Computed values

Mg2GeSiN4 (No. 31) was studied in r²SCAN, where its V/N equals 11.1 A^3/atom. Within r²SCAN, LiNi4O5 (No. 12) is found to have a V/N of 8.7 A^3/atom. Within r²SCAN, Y6RuO12 (R-3) is found to have a V/N of 13.4 A^3/atom. Within r²SCAN, KZrS2F (No. 11) is found to have a V/N of 23.2 A^3/atom. La4ThN4 (No. 166) was studied in r²SCAN, where its V/N equals 20.9 A^3/atom. Ni2Ga3Ge (No. 160) was studied in r²SCAN, where its V/N equals 14.8 A^3/atom. Within r²SCAN, Sr2V5O9 (No. 123) (spin-unpolarized) is found to have a V/N of 10.7 A^3/atom. Within r²SCAN, CuCd2GaS4 (No. 82) is found to have a V/N of 21.7 A^3/atom. Ba2HfTiO6 (No. 99) was studied in r²SCAN, where its V/N equals 13.8 A^3/atom. TbNi4Cu (P-6m2) was studied in r²SCAN, where its V/N equals 13.4 A^3/atom. Within r²SCAN+rVV10, half-Heusler LiMgBi (F-43m) is found to have a V/N of 25.6 A^3/atom. Within r²SCAN+U, Fe6Ti4O15 (No. 2) is found to have a V/N of 10.5 A^3/atom. BaPd4P2 (No. 136) was studied in r²SCAN, where its V/N equals 17.7 A^3/atom. Within r²SCAN, PtSnSi (R-3m) is found to have a V/N of 19.8 A^3/atom. CaWF6 (No. 166) was studied in HSE06, where its V/N equals 18.8 A^3/atom. Within r²SCAN, Pt4SeS3 (P-4m2) is found to have a V/N of 19.4 A^3/atom. ErNiCu (No. 74) was studied in r²SCAN, where its V/N equals 15.4 A^3/atom. Zn2Si2As3P (No. 5) was studied in r²SCAN, where its V/N equals 20.8 A^3/atom. Within r²SCAN, CrP (No. 62) is found to have a V/N of 13.9 A^3/atom. In experiments on it, the volume is 12.47 Å³/atom (diffraction). BaPd2Bi2 (P21/m) was studied in r²SCAN+rVV10, where its V/N equals 26.0 A^3/atom. Within r²SCAN, Sc6VO12 (No. 148) is found to have a V/N of 11.0 A^3/atom. CaAl2O4 (No. 4) was studied in r²SCAN, where its V/N equals 12.8 A^3/atom. Experimentally, CaAl2O4 (P21/c) has a volume of 12.76 Å³/atom (diffraction). Mg4MnTe4Se (No. 82) was studied in r²SCAN+rVV10, where its V/N equals 31.4 A^3/atom. Within HSEsol, Sc3MoN4 (I-43m) is found to have a V/N of 10.6 A^3/atom. Within r²SCAN+rVV10, K2LiAlP2 (No. 72) is found to have a V/N of 22.6 A^3/atom. Within B3LYP, Pb8ZrTi15O48 (No. 8) is found to have a V/N of 12.4 A^3/atom. Within r²SCAN, HfMoSb4 (No. 8) is found to have a V/N of 23.1 A^3/atom. MnFeB (No. 46) was studied in r²SCAN, where its V/N equals 9.4 A^3/atom. Within r²SCAN+rVV10, SrGa2O(BO3)2 (R-3c) is found to have a V/N of 14.5 A^3/atom. Measurements on SrGa2O(BO3)2 (Cmcm) find a volume of 11.67 Å³/atom (diffraction). Within r²SCAN+U, CsFeMo2O8 (No. 164) is found to have a V/N of 19.0 A^3/atom. Within vdW-DF3-opt2, Sb2Te2S (No. 166) is found to have a V/N of 29.6 A^3/atom. MnFe5 (Amm2) was studied in r²SCAN, where its V/N equals 12.6 A^3/atom.